1. In$_{2}$ScYN$_{4}$ (R$\bar{3}$m): HSEsol calculated smallest direct gap 3.040 eV
2. WAl5 (P6322), In substituting for Al (site 2 of 3), 1 in 30: GGA-PBE lattice constant a 4.940 Å, lattice constant c 8.904 Å, mean distance from the doped site to its 12 nearest neighbours 2.858 Å, change in volume per atom 1.393 %
3. chromium disilicide (CrSi$_{2}$) (I4/mmm), (110) slab, 8.7 Å thick: SevenNet-0 (machine-learned potential) surface energy 1.60 J/m2
4. SnSi$_{5}$C$_{6}$ (P3m1), P$_{Si}$ (site 5 of 5), 1 of 15 replaced: RPBE calculated widest gap near the Fermi level 0.582 eV, calculated gap between filled and empty levels 0.000 eV
5. InAlPAs (P3m1), (11-20) surface, 6.1 Å film: GGA-PBEsol mean distance to the nearest neighbour 2.415 Å, distance between the film's outermost nuclei 4.538 Å, shortest distance between two atoms 2.316 Å
6. InGa2N3 (P63mc), Mg substituting for Ga (site 2 of 2), 1 in 12: r²SCAN lattice constant a 3.306 Å, lattice constant c 16.29 Å, mean distance from the doped site to its 4 nearest neighbours 2.091 Å, change in volume per atom 0.485 %
7. Nb2AsP (Imm2): PET-MAD-S 1.6 (machine-learned potential) energy of formation -0.95 eV/atom
8. NiCoTiSi$_{3}$ (R3m), Mo$_{Ti}$, 1 in every 4, with -1% equibiaxial strain parallel to (0001) in the ordered crystal's frame: PET-OMAD-S (machine-learned potential) substitution energy 0.80 eV
9. lithium chloride (LiCl) (Immm), v$_{Cl}$[0], biaxially strained by -2% in the (110) plane, supercell of 32 atoms, lithium-rich: WC defect formation energy 0.89 eV
10. CuAlTe2 (R-3m), (11-20) surface, 8.0 Å film: PET-MAD-S 1.6 (machine-learned potential) surface energy 0.09 J/m2
11. lanthanum copper oxyselenide (LaCuOSe) (P4/nmm): GGA-PBEsol volume 17.4 Å³/atom; vs expt.: volume 18.19 Å³/atom (diffraction)
12. molybdenum mononitride (MoN) (P6$_{3}$/mmc), Sn$_{Mo}$ (site 1 of 2), 1 of 16 replaced: GGA-PBEsol lattice constant a 2.847 Å, lattice constant c 11.35 Å, mean distance from the doped site to its 6 nearest neighbours 2.246 Å, change in volume per atom 1.668 %
13. In2Ga2PSb3 (C2): r²SCAN (remark: doubtful: it includes the strain energy of another functional's geometry) energy of formation -0.25 eV/atom
14. willemite-II Si3N4 (I-43d), neutral N vacancy, 28-atom cell, Si-rich: GGA-PBE (remark: doubtful: it includes the strain energy of another functional's geometry) defect formation energy 3.47 eV
15. 4H-niobium diselenide: r²SCAN density of states within about 0.4 eV of the Fermi level 0.718 states/eV per atom
16. MnP-type PtGe (Pnma), (001) surface, 9.1 Å film: r²SCAN density of states within about 0.2 eV of the Fermi level 0.400 states/eV per atom